Simulation summary

Ga₅InP₆ (P3m1, #156) by HSE06 hybrid DFT → conduction-band effective mass 0.20 m_e
AgGeSeF (P4/nmm, #129) by GGA-PBEsol (remark: doubtful) → conduction-band effective mass 0.60 m_e
MgCa2F6 (P-31m), -1.5% uniaxial strain along [0001] by r2SCAN meta-GGA → energy relative to the unstrained structure 0.487 meV atom⁻¹, uniaxial stress σ (positive in tension) -0.782 GPa
pyrite-type PdSe₂ by GGA-PBEsol → mean atomic volume 19.4 Å³/atom [experiment: PdSe2 (Pbca): volume 21.20 Å³/atom (diffraction)]
ordered Sr₀.₅Ca₀.₅YAu₂Zn₂ (C2/m, #12), biaxial ε_∥ = -1.2%, (001) plane by r2SCAN meta-GGA → energy relative to the unstrained structure 2.047 meV atom⁻¹, mean in-plane stress (negative in compression) -1.213 GPa
HfTaNb (I4mm) by r2SCAN meta-GGA → density of states within about 0.2 eV of the Fermi energy 1.290 states/eV per atom, average band velocity magnitude at E_F 3.870 10⁵ m/s, ħω_p (directional average) 5.696 eV, intraband plasma frequency ω_p (E ∥ ab) 6.187 eV, Drude ħω_p (c-axis component) 4.556 eV, direction-averaged ρλ 6.908 10⁻¹⁶ Ω m²
Hf₃MgP₄ (Pm3̄m, #221) by HSE06 hybrid DFT → density of states within about 0.2 eV of the Fermi energy 0.236 states/eV per atom
Zn₃S₂Te (I4̄m2, #119), biaxial ε_∥ = +3.6%, (001) plane by GGA-PBEsol → mean atomic volume 22.4 Å³/atom
GaInCdTe₄ (I4̄, #82) by PET-OMat-S (machine-learned potential) → lowest zone-center optical phonon frequency (negative if imaginary) 46.22 cm-1
RuTiWTa (F4̄3m, #216), with the lattice vectors of TaWMoRu by AM05 → density of states within about 0.2 eV of the Fermi energy 0.551 states/eV per atom, average band velocity magnitude at E_F 4.658 10⁵ m/s
Ga₂InN₃ (I4̄m2, #119) by PBEsol on HSE06 bands + spin-orbit coupling → in-plane (ab) hole mobility at 300 K 113.7 cm² V⁻¹ s⁻¹, hole mobility μ_h along [001] at 300 K 97.18 cm² V⁻¹ s⁻¹, μ_h along the stress axis at 300 K 97.18 cm² V⁻¹ s⁻¹, mean transverse hole mobility μ_h (⊥ loading axis, T = 300 K) 113.7 cm² V⁻¹ s⁻¹
ZnPd₂V (P4/mmm, #123), with the lattice vectors of VNi₂Zn by r2SCAN meta-GGA → density of states within about 0.2 eV of the Fermi energy 0.425 states/eV per atom, average band velocity magnitude at E_F 5.278 10⁵ m/s
AuNb₄ (I4/m, #87) by HSE06 hybrid DFT → E_form -0.05 eV per atom
NiLiBr₄ (I4̄, #82) by GGA-PBEsol (remark: not the ground state) → conduction-band effective mass 1.81 m_e
PtHfSSe₃ (P3m1, #156) by optB88-vdW → computed band gap 0.30 eV
HgZn2Te3 (P3m1) by Stillinger-Weber (force field) → mean atomic volume 30.0 Å³/atom
GaTi₃C₂ (P6₃/mmc, #194) by WC → mean atomic volume 12.3 Å³/atom
GaTi₂N (R3m, #160), with the lattice vectors of Ti₂AlN by MVS → density of states within about 0.2 eV of the Fermi energy 0.437 states/eV per atom, average band velocity magnitude at E_F 3.594 10⁵ m/s
Tl₂SCl₄IBr (I4mm, #107), with the lattice vectors of Cs₂SCl₄IBr by GGA-PBEsol → computed band gap 1.41 eV
ordered Mg₀.₂₅Zn₀.₇₅O (Pmm2, #25) by HSE06 hybrid DFT → computed band gap 2.95 eV [experiment: Mg0.25Zn0.75O (alloy, P63mc): band gap 3.83 eV (film, optical absorption)]
Cs2Na3H5 (C2/m) by DD-RSH-CAM → computed minimum direct energy gap 5.318 eV
ordered Rb₀.₅Li₀.₅Br (Immm, #71), pressure: 3 GPa by DD-RSH-CAM → computed minimum direct energy gap 7.379 eV
AlTi₂O (P6₃/mmc, #194) by SCAN → density of states within about 0.2 eV of the Fermi energy 0.637 states/eV per atom
SiZrCN (R3m, #160), with the lattice vectors of AlZrCN by DFT-LDA → density of states within about 0.2 eV of the Fermi energy 0.344 states/eV per atom, average band velocity magnitude at E_F 4.966 10⁵ m/s
AgCsF₂ (R3̄m, #166), with the lattice vectors of RbAgF₂ by r2SCAN meta-GGA → lowest zone-center optical phonon frequency (negative if imaginary) 66.04 cm-1, average electronic part of the relative permittivity 2.551, polarization-averaged long-wavelength refractive index 1.597, birefringence (n_e − n_o) -0.025
ordered Ge₀.₅SiSn₀.₅C (P3m1, #156), under +5.4% shear between [11̄00] and [112̄0] by r2SCAN meta-GGA → electron-phonon coupling constant λ 0.300, mean free path l_e of conduction electrons at 300 K 11.32 nm
Pd₂Co₅Mn (I4/mmm, #139) by MS-B86bl → net magnetic moment μ 1.68 Bohr magnetons per atom
NbLaCaBaO₆ (Cm, #8) by r2SCAN meta-GGA → highest Γ-point phonon frequency of the simulation cell 752.7 cm-1
ordered BSi₀.₅Ge₁.₅P (C2, #5) by DFT-LDA → mean atomic volume 15.8 Å³/atom
Ru₃ZrB (Pm3̄m, #221) by HSE06 hybrid DFT → mean atomic volume 13.6 Å³/atom
Ga₃CuSr (I4mm, #107) by HSE06 hybrid DFT → lowest zone-center optical phonon frequency (negative if imaginary) 87.74 cm-1
In₂CuAgNi₂ (P3m1, #156), biaxial ε_∥ = -3%, (112̄0) plane by HSEsol → density of states within about 0.2 eV of the Fermi energy 0.317 states/eV per atom, mean in-plane stress (negative in compression) -7.325 GPa